We ran r²SCAN+D4 on Hf3TeS in P4/nmm, #129 and found that its V/N is 21.7 Å³ per atom. When the yttrium iridium silicide Y2Ir12Si7 in P-6, #174 is calculated with r²SCAN, the V/N is 14.9 Å³ per atom. Measurements on Bi2Se3 (R-3m) find a volume of 28.38 Å³/atom (diffraction). When rhombohedral Bi2Se3 in R-3m is calculated with vdW-DF3-opt2, the V/N is 28.9 Å³ per atom. We ran r²SCAN on ZnScGaTiO6 in P21/m, #11 and found that its V/N is 11.5 Å³ per atom. When RaMo6O12 in C2/m is calculated with HSE, the V/N is 14.5 Å³ per atom. We ran r²SCAN on Sr5La2Pd17 in P3m1 and found that its V/N is 19.7 Å³ per atom. When the titanium ruthenium silicide TiRu4Si3 in Im-3m, #229 is calculated with r²SCAN, the V/N is 12.7 Å³ per atom. When MgBe4Se2S3 in C2, #5 is calculated with r²SCAN+rVV10, the V/N is 16.8 Å³ per atom. When Sb2SeBr4 in P1, #1 is calculated with r²SCAN+rVV10, the V/N is 31.9 Å³ per atom. When the vanadium oxide V6O7 in R-3, #148 is calculated with HSE, the V/N is 10.1 Å³ per atom. We ran r²SCAN on the barium tantalum oxide BaTa4O11 in P6322, #182 and found that its V/N is 13.5 Å³ per atom. We ran r²SCAN on Be5Ge2Si3N10 in C222 and found that its V/N is 8.6 Å³ per atom. When CsBaCaH3S in P4/nmm, #129 is calculated with HSEsol, the V/N is 22.8 Å³ per atom. We ran r²SCAN+rVV10 on CsCuSnSe3 in C2/c and found that its V/N is 30.0 Å³ per atom. We ran r²SCAN on the barium beryllium telluride BaBeTe2 in I-42d, #122 and found that its V/N is 31.5 Å³ per atom. We ran r²SCAN+rVV10 on the lithium yttrium antimonide Li3YSb2 in P-3m1, #164 and found that its V/N is 21.1 Å³ per atom. We ran r²SCAN+rVV10 on Zn2SnGeN4 in Pmn21 and found that its V/N is 12.2 Å³ per atom. In experiments on YMoB4 (Pbam), the volume is 10.51 Å³/atom (diffraction). When YMoB4 in Pbam is calculated with r²SCAN+rVV10, the V/N is 10.5 Å³ per atom. When MoSi7Se8S7Cl in P1, #1 is calculated with optB88-vdW, the V/N is 25.3 Å³ per atom. We ran r²SCAN on NdNiIn in P-62m and found that its V/N is 21.4 Å³ per atom. We ran r²SCAN on the platinum copper germanide Pt5CuGe3 in I-4m2, #119 and found that its V/N is 16.4 Å³ per atom. We ran r²SCAN+U on Li5NiCo3Si3O12 in Pc and found that its V/N is 10.3 Å³ per atom. When the potassium silver bismuth selenide K4AgBiSe in Imma, #74 is calculated with r²SCAN+rVV10, the V/N is 35.3 Å³ per atom. We ran r²SCAN on the cobalt silicide Co3Si5 in R-3m, #166 and found that its V/N is 11.9 Å³ per atom. We ran r²SCAN+rVV10 on Cs7GeAs7S15 in P1, #1 and found that its V/N is 31.6 Å³ per atom. We ran r²SCAN+U on the lanthanum zinc oxide La14Zn10O31 in Pm, #6 and found that its V/N is 13.9 Å³ per atom. Experiment gives SrZn11 (I41/amd) a volume of 16.61 Å³/atom (298 K, diffraction). We ran r²SCAN on SrZn11 in I41/amd and found that its V/N is 15.9 Å³ per atom. We ran r²SCAN+rVV10 on the cesium mercury tin sulfide Cs2HgSnS4 in C2/c, #15 and found that its V/N is 31.7 Å³ per atom. We ran r²SCAN on HfNi4Pt intermetallic in F-43m, #216 and found that its V/N is 12.6 Å³ per atom. We ran r²SCAN on Hf12Re5Os4Ag5 intermetallic in Cmmm, #65 and found that its V/N is 17.7 Å³ per atom. Experimentally, CaAlBO4 (Ccc2) has a volume of 12.89 Å³/atom (diffraction). When CaAlBO4 in Pnma, #62 is calculated with r²SCAN, the V/N is 10.1 Å³ per atom. We ran r²SCAN on HfPd in Cmcm and found that its V/N is 18.5 Å³ per atom.